Within vdW-DF3-opt2, ZrTe2 [P-3m1] is found to have a heat of formation of -0.9 eV atom⁻¹. In experiments on it, the formation enthalpy is -294.1 kJ/mol (powder, 298.15 K, fluorine combustion calorimetry).
Fe₄Ni₃ [I4/mmm] was studied in r2SCAN, where its heat of formation equals -0.1 eV atom⁻¹.
Within r2SCAN, Mg₂MnF₆ [P4₂/mnm] is found to have a heat of formation of -3.5 eV atom⁻¹.
Rb₂Mo₃O₁₀ [C2/c] was studied in r²SCANh, where its heat of formation equals -2.2 eV atom⁻¹.
Sc₂OSe₂ [Pnma] was studied in r2SCAN, where its heat of formation equals -2.5 eV atom⁻¹.
Within r2SCAN, BaCrF₅ [P2₁2₁2₁] is found to have a heat of formation of -3.6 eV atom⁻¹.
Within r2SCAN, FeIr₅ [Cmmm] is found to have a heat of formation of -0.1 eV atom⁻¹.
Sm6BiO12 [R-3] was studied in r²SCAN+rVV10, where its heat of formation equals -3.2 eV atom⁻¹.